When calcium hexaboride (CaB6) (Pm-3m) (in the LaB6 lattice) is calculated with GGA-PBE (remark: doubtful: differences from other cells or methods may come from unequal k-meshes, smearings or other settings), the min. optical phonon freq. at Γ (imag. as negative) is 116.0 cm⁻¹.
When ordered Ge0.75Si0.25 (P6_3mc) (biaxial ε∥ = -2.4%, (0001) plane) is calculated with MACE-MPA-0 (machine-learned potential), the min. optical phonon freq. at Γ (imag. as negative) is 57.39 cm⁻¹.
We ran PET-OMat-S (machine-learned potential) on AlGa2As3 (Imm2) and found that its min. optical phonon freq. at Γ (imag. as negative) is 75.60 cm⁻¹.
When Mg2ZnS3 (P-3m1) is calculated with SevenNet-0 (machine-learned potential), the min. optical phonon freq. at Γ (imag. as negative) is 78.12 cm⁻¹.
We ran PET-OMat-S (machine-learned potential) on Ni2Y2SiTe (R3m) and found that its min. optical phonon freq. at Γ (imag. as negative) is 99.12 cm⁻¹.
When Pd2SeTe (P-6m2) (+2% biaxial strain in the (0001) plane) is calculated with GGA-PBE, the min. optical phonon freq. at Γ (imag. as negative) is 58.88 cm⁻¹.
When SiGe (P3m1) (+1.2% uniaxial strain along [11-20]) is calculated with GFN1-xTB (tight binding), the min. optical phonon freq. at Γ (imag. as negative) is 47.86 cm⁻¹.
When wurtzite magnesium telluride is calculated with GGA-PBE, the min. optical phonon freq. at Γ (imag. as negative) is 39.32 cm⁻¹, the mean high-frequency relative permittivity is 5.481, the static refractive index n(0) averaged over directions is 2.341 and the birefringence (ne − no) is 0.024.
We ran rev-vdW-DF2 on trigonal tellurium (P3_221) (+3.6% uniaxial deformation along [0001], cell otherwise fixed) and found that its min. optical phonon freq. at Γ (imag. as negative) is 75.56 cm⁻¹.
We ran GGA-PBE on indium oxide (In2O3) (C2/m) and found that its min. optical phonon freq. at Γ (imag. as negative) is 60.76 cm⁻¹.
We ran Stillinger-Weber (force field) on ZnCdSeTe (R3m) (biaxial ε∥ = +1.6%, (0001) plane) and found that its min. optical phonon freq. at Γ (imag. as negative) is 68.67 cm⁻¹.
When aluminum nitride (AlN) (F-43m) (biaxial ε∥ = -1%, (111) plane) is calculated with r²SCAN, the min. optical phonon freq. at Γ (imag. as negative) is 673.3 cm⁻¹.
We ran LDA on tetragonal rutile tin dioxide (uniaxial [001] strain of +2%) and found that its min. optical phonon freq. at Γ (imag. as negative) is 58.32 cm⁻¹.
When AgCrO2 (R-3m) (on the lattice of NaCrO2) is calculated with r²SCAN, the min. optical phonon freq. at Γ (imag. as negative) is 82.26 cm⁻¹.
We ran SevenNet-l3i5 (machine-learned potential) on Heusler AlFe2V (+2% biaxial (110) strain at constant perpendicular cell length) and found that its min. optical phonon freq. at Γ (imag. as negative) is 191.8 cm⁻¹.
We ran GGA-PBEsol on CuPt-ordered GaP0.5As0.5 and found that its min. optical phonon freq. at Γ (imag. as negative) is 67.28 cm⁻¹.
When ordered SnSe0.5Te0.5 (R-3m) is calculated with GGA-PBE, the min. optical phonon freq. at Γ (imag. as negative) is -33.14 cm⁻¹.
We ran rev-vdW-DF2 on wurtzite cadmium selenide (P6_3mc) (uniaxial [0001] strain of -1%) and found that its min. optical phonon freq. at Γ (imag. as negative) is 38.01 cm⁻¹.
When half-Heusler yttrium platinum antimonide is calculated with PW91, the min. optical phonon freq. at Γ (imag. as negative) is 121.6 cm⁻¹.
When MoW2Si6 (C222) (biaxial ε∥ = +1%, (001) plane) is calculated with GGA-PBEsol, the min. optical phonon freq. at Γ (imag. as negative) is 154.6 cm⁻¹.
We ran GGA-PBEsol on tin nitride (Sn3N4) (P31c) and found that its min. optical phonon freq. at Γ (imag. as negative) is 56.83 cm⁻¹.
We ran SevenNet-0+D3(BJ) (machine-learned potential) on 1T-tin diselenide (P-3m1) (biaxial ε∥ = +3%, (0001) plane) and found that its min. optical phonon freq. at Γ (imag. as negative) is 118.6 cm⁻¹.
When Cu2CdPbTe4 (I-42m) is calculated with PET-OMat-S (machine-learned potential), the min. optical phonon freq. at Γ (imag. as negative) is 39.15 cm⁻¹.
When AlInSc2N4 (P4/mmm) is calculated with GGA-PBEsol (remark: doubtful), the min. optical phonon freq. at Γ (imag. as negative) is -59.60 cm⁻¹, the mean high-frequency relative permittivity is 10.43 and the static refractive index n(0) averaged over directions is 3.230.
We ran GGA-PBEsol on CaB2SnO6 (R-3) (pressurized to 12 GPa) and found that its min. optical phonon freq. at Γ (imag. as negative) is 150.4 cm⁻¹, its mean high-frequency relative permittivity is 3.354, its static refractive index n(0) averaged over directions is 1.831 and its birefringence (ne − no) is -0.140. Measurements on CaB2SnO6 (R-3) at ambient pressure find a refractive index of 1.66 (at 589 nm, along c, mineral optical data). Measurements on CaB2SnO6 (nordenskioldine, R-3) at ambient pressure find a size of the birefringence of 0.118.
When 4H-germanium (biaxial ε∥ = +1%, (0001) plane) is calculated with Tersoff (force field), the min. optical phonon freq. at Γ (imag. as negative) is 73.92 cm⁻¹.
We ran PET-OMat-S (machine-learned potential) on D022 niobium trialuminide (I4/mmm) (shear strain of +2.25% between the [110] and [001] directions) and found that its min. optical phonon freq. at Γ (imag. as negative) is 174.8 cm⁻¹.
We ran GGA-PBE on B32 InLi and found that its min. optical phonon freq. at Γ (imag. as negative) is 124.6 cm⁻¹.
We ran GGA-PBEsol on CuPt-ordered InP0.5As0.5 and found that its min. optical phonon freq. at Γ (imag. as negative) is 46.21 cm⁻¹.
We ran SevenNet-l3i5 (machine-learned potential) on CdMgS2 (P3m1) and found that its min. optical phonon freq. at Γ (imag. as negative) is 61.98 cm⁻¹.
When tetragonal hafnium oxide (shear strain of +4.5% between the [001] and [100] directions) is calculated with PET-OMat-S (machine-learned potential), the min. optical phonon freq. at Γ (imag. as negative) is 59.59 cm⁻¹.
When HfSnSi2O8 (Pmmm) is calculated with MACE-MPA-0 (machine-learned potential), the min. optical phonon freq. at Γ (imag. as negative) is -247.9 cm⁻¹.